DFT results

With PBEsol, we obtain for HfSiC<sub>2</sub> [P-4m2, #115] an energy of formation of 0.03 eV/atom. Calculations on fluorite-type PtGa<sub>2</sub> with PBEsol yield a density of states within about 0.2 eV of the Fermi level of 0.381 states/eV per atom, a mean Fermi velocity of 10.59 10⁵ m/s, a Drude plasma energy (mean over directions) of 8.250 eV and a resistivity times mean free path, ρλ (mean over directions) of 8.098 10⁻¹⁶ Ω m². Calculations on Al<sub>3</sub>PSb<sub>2</sub> [P3m1, #156] with PBEsol (remark: doubtful: the gap is so narrow that the bands may be inverted) yield a hole mass (harmonic mean over directions) of 0.205 m_e. With PBE, we obtain for lithium hydride [Fm-3m, #225] (at a pressure of 20 GPa) a computed band gap of 2.63 eV. Calculations on HfNbC<sub>2</sub> [P-3m1, #164] with MACE-MPA-0 (machine-learned potential) yield an energy of formation of -0.33 eV/atom. When BN (F-43m) is measured, the volume is 5.91 Å³/atom (diffraction). With LDA, we obtain for boron nitride [P6<sub>3</sub>/mmc, #194] a volume of 5.3 Å³/atom. Calculations on Ti<sub>3</sub>CdC [Pm-3m, #221] with r²SCAN yield an energy of formation of -0.55 eV/atom. Calculations on NbRu<sub>2</sub>Ta [Fm-3m, #225] with LDA yield a lowest optical phonon at the zone centre (negative if imaginary) of 100.3 cm⁻¹. With PBE+rVV10L, we obtain for C15 ZrV2 [Fd-3m] (on the lattice of ZrMo2) a density of states within about 0.2 eV of the Fermi level of 2.635 states/eV per atom. Calculations on RuPtAgTi [F-43m, #216] with r²SCAN yield a bulk modulus of 205 GPa. With PBE, we obtain for BeZnS2 [P-4m2] a mean electron mass of 0.41 m_e. Experimentally, TiRh3 (Pm-3m) has a = 3.815 Å (77.5 to 80 at% Rh, annealed 600 to 1630 C) and a density of 10.51 g/cm³. Calculations on L12 TiRh<sub>3</sub> with PBEsol yield a lattice constant a of 3.799 Å, a density of 10.80 g/cm³, a mean distance to the nearest neighbour of 2.686 Å and a mean distance from Ti to its 12 nearest neighbours of 2.686 Å. Experiment gives unstrained Sb (R-3m) a volume of 30.20 Å³/atom (diffraction). Calculations on rhombohedral Sb [R-3m] (-1% biaxial strain in the (10-10) plane) with PBEsol yield a volume of 29.5 Å³/atom. Calculations on L12 Pt<sub>3</sub>Sn (at a pressure of 4 GPa) with PBE yield a density of states within about 0.2 eV of the Fermi level of 0.297 states/eV per atom and a mean Fermi velocity of 3.026 10⁵ m/s. In the lab, KCl (Fm-3m) shows a highest zone-centre phonon of 145.4 cm⁻¹. Calculations on sylvite (potassium chloride) with LDA (remark: without LO-TO splitting) yield a top optical phonon of 162 cm-1. With PBEsol, we obtain for scheelite-type barium molybdate [I4<sub>1</sub>/a, #88] (at a pressure of 12 GPa) a mean electron mass of 1.81 m_e. Calculations on CdZnS<sub>2</sub> [P-4m2, #115] (ε<sub>biax</sub> = -1.2% in the (001) plane) with PET-OMAD-S+D3(BJ) (machine-learned potential) yield a volume of 21.0 Å³/atom. Experiment gives GaP (F-43m) at ambient pressure an electron mass of 0.35 m_e (298 K). With PBE, we obtain for zinc blende gallium phosphide (at a pressure of 8 GPa) a mean electron mass of 0.31 m_e. Experimentally, MgO (Fm-3m) has a bulk modulus of 164 GPa. Calculations on magnesium oxide [Fm-3m, #225] with PBEsol yield a bulk modulus of 161 GPa. Experiment gives BeSO4 (I-4) a volume of 11.59 Å³/atom (diffraction). Calculations on α-beryllium sulfate with PET-OMat-S (machine-learned potential) yield a volume of 12.3 Å³/atom. Calculations on Ge<sub>2</sub>Si [Fm-3m, #225] with PBE yield a density of states within about 0.2 eV of the Fermi level of 0.525 states/eV per atom and a mean Fermi velocity of 11.10 10⁵ m/s. With PBEsol, we obtain for CaPb<sub>3</sub>Se<sub>4</sub> [Pm-3m, #221] (remark: doubtful: the gap is so narrow that the bands may be inverted) a hole mass (harmonic mean over directions) of 0.093 m_e. Calculations on InAl<sub>2</sub>N<sub>3</sub> [I-4m2, #119] (ε<sub>biax</sub> = -3% in the (001) plane) with PBEsol yield a lowest optical phonon at the zone centre (negative if imaginary) of 146.2 cm⁻¹, a mean lattice thermal conductivity at 300 K of 102.1 W/(m K), a lattice thermal conductivity across the c axis at 300 K of 127.7 W/(m K) and a mean lattice thermal conductivity at 300 K with a single isotope of each element of 102.8 W/(m K). With PET-OMat-S (machine-learned potential), we obtain for cadmium metagermanate ilmenite [R-3, #148] a mean lattice thermal conductivity at 300 K of 6.072 W/(m K), a lattice thermal conductivity across the c axis at 300 K of 6.489 W/(m K), a lattice thermal conductivity along the c axis at 300 K of 5.237 W/(m K) and a mean lattice thermal conductivity at 300 K with a single isotope of each element of 6.163 W/(m K). With PBEsol, we obtain for KYTe<sub>2</sub> [R-3m, #166] a lattice constant a of 4.414 Å, a lattice constant c of 24.29 Å, a density of 4.657 g/cm³ and a mean distance to the nearest neighbour of 3.166 Å. With PBEsol, we obtain for B<sub>2</sub>AsN [P-4m2, #115] an elastic constant C44 of 202.3 GPa, a Poisson's ratio (Hill average) of 0.166, a Vickers hardness (empirical estimate) of 26.78 GPa, a longitudinal speed of sound in a polycrystal of 9.531 km/s, a transverse speed of sound in a polycrystal of 6.033 km/s and an elastic Debye temperature of 935.6 K. Measurements on AlSb (zincblende, F-43m) at ambient pressure find a smallest direct gap of 2.3 eV (295 K, critical point E0, electroreflectance). Calculations on zinc blende aluminum antimonide (at a pressure of 2 GPa) with GW (G0W0 from PBE) yield a computed smallest direct gap of 2.586 eV. When ScS (rocksalt, Fm-3m) at ambient pressure is measured, the electron–phonon coupling constant is 0.61 (ceramic, by McMillan's formula, specific heat with McMillan formula). Calculations on rock salt scandium monosulfide (at a pressure of 2 GPa) with r²SCAN yield an electron-phonon coupling constant λ of 0.922 and an electrons' mean free path at 300 K of 2.710 nm. With PBEsol, we obtain for HfScB<sub>4</sub> [Pmmm, #47] a bulk modulus of 233 GPa. Calculations on AuAg2In [P3m1] with r²SCAN yield a density of states within about 0.2 eV of the Fermi level of 0.208 states/eV per atom. With PBEsol, we obtain for TiW<sub>2</sub>Al [P4/mmm, #123] a lattice constant a of 3.303 Å, a lattice constant c of 5.658 Å, a density of 11.91 g/cm³ and a mean distance to the nearest neighbour of 2.663 Å. Measurements on SiC (3C (zinc blende), F-43m) at ambient pressure find a highest zone-centre phonon of 797.5 cm⁻¹ (292 K, FTIR reflectance). With GFN1-xTB (tight binding), we obtain for 2H-silicon carbide (at a pressure of 6 GPa) (remark: without LO-TO splitting) a top optical phonon of 744 cm-1.